We ran r²SCAN on tetragonal NiNdSb2 (space group P4/nmm) and found that its calculated bandgap energy is 0.00 eV.

We ran GGA-PBEsol on Heusler TiNi2Ga (space group Fm-3m) and found that its calculated bandgap energy is 0.00 eV.

When the (11-20) surface of MgScS2 (space group R-3m) (7.2 Å film) is calculated with r²SCAN, the calculated bandgap energy is 0.00 eV.

When rhombohedral InGeTe3 (space group R-3) is calculated with HSEsol, the calculated bandgap energy is 1.14 eV.

We ran HSE on hexagonal Cu2Ni7 (space group P-62m) and found that its calculated bandgap energy is 0.00 eV.

When the monoclinic Ga2Cs2As2O(110) surface (space group C2/m) (film thickness 3.8 Å) is calculated with HISS+SOC, the calculated bandgap energy is 2.24 eV.

When a two-dimensional crystal of orthorhombic Cr2Se2ClI (space group Pmm2) (1-layer-thick film) is calculated with r2SCAN+rVV10, the calculated bandgap energy is 0.48 eV.

When the hexagonal Ni3Ta(10-10) surface (space group P63/mmc) (film thickness 8.8 Å) is calculated with r²SCAN, the calculated bandgap energy is 0.00 eV.

We ran HSE on the monoclinic CuLaCaTe3(110) surface (space group P21/m) (film thickness 7.7 Å) and found that its calculated bandgap energy is 1.93 eV.

We ran LDA+U on GdYPd6In (space group P3m1) and found that its calculated bandgap energy is 0.00 eV.

When the monoclinic Ag8Au3(100) surface (space group C2/m) (film thickness 8.7 Å) is calculated with HSE, the calculated bandgap energy is 0.00 eV.

When monoclinic VW2Se6 (space group Cm) is calculated with r2SCAN+D3(BJ), the calculated bandgap energy is 0.00 eV.

We ran HSEsol on the (110) surface of MgScNiCu (space group F-43m) (4.4 Å film) and found that its calculated bandgap energy is 0.00 eV.

When orthorhombic Cd2Mg2Cs4SbAs3 (space group Fmm2) is calculated with r²SCAN, the calculated bandgap energy is 0.86 eV.

When Pd2PtSn2 (space group Cmc21) is calculated with r2SCAN-L, the calculated bandgap energy is 0.00 eV.

When the cubic SnTa(001) surface (space group P213) (film thickness 5.4 Å) is calculated with HSE03, the calculated bandgap energy is 0.00 eV.

We ran HSE on a film with its surfaces parallel to the (110) planes of Rh4RuHf5 (~9 Å thick, outermost Rh replaced by Cu) and found that its calculated bandgap energy is 0.00 eV.

We ran HISS on hexagonal PtHfGe (space group P-62m) and found that its calculated bandgap energy is 0.00 eV.

We ran HISS+SOC on tetragonal TaHfVC3 (space group I4mm) and found that its calculated bandgap energy is 0.00 eV.

We ran r²SCAN on monoclinic Ni4Mg10SrBa (space group C2/m) and found that its calculated bandgap energy is 0.00 eV.

We ran LDA on the tetragonal In3Hf2Mg(110) surface (space group P4/mmm) (film thickness 6.6 Å) and found that its calculated bandgap energy is 0.00 eV.

We ran GGA-PBEsol on the rhombohedral Co6Ru(10-11) surface (space group R-3) (film thickness 12.4 Å) and found that its calculated bandgap energy is 0.00 eV.

We ran HSE on trigonal Cr3TeSe8 (space group P-3m1) and found that its calculated bandgap energy is 0.00 eV.

When the monoclinic SnCuPt4(100) surface (space group C2/m) (film thickness 6.6 Å) is calculated with HSE, the calculated bandgap energy is 0.00 eV.

We ran HSE on tetragonal tungsten digermanide (space group I4/mmm) and found that its calculated bandgap energy is 0.00 eV.

When MgCd2Hg2Te5 (space group Imm2) is calculated with SCAN+rVV10, the calculated bandgap energy is 0.37 eV.

We ran HSE on the hexagonal CoW(10-10) surface (space group P63/mmc) (film thickness 8.3 Å) and found that its calculated bandgap energy is 0.00 eV.

As measured, bulk IrSb2 (P21/c) has a band gap of 0.98 eV (polycrystal, from high-temperature transport measurements). We ran LDA on the monoclinic IrSb2(010) surface (space group P21/c) (film thickness 13.1 Å) and found that its calculated bandgap energy is 0.00 eV.

When tetragonal In4AsPSb2 (space group I-4) is calculated with HSE, the calculated bandgap energy is 0.49 eV.

When monoclinic Ga4YMg2 (space group C2/c) is calculated with HISS, the calculated bandgap energy is 0.00 eV.

We ran r2SCAN+SOC on the trigonal Sn2Ni2ScLa(10-10) surface (space group P-3m1) (film thickness 3.8 Å) and found that its calculated bandgap energy is 0.00 eV.

We ran HSE06+D3(BJ) on a sheet of BiSbSeTe2 (space group Cm) (1 layer) and found that its calculated bandgap energy is 1.08 eV.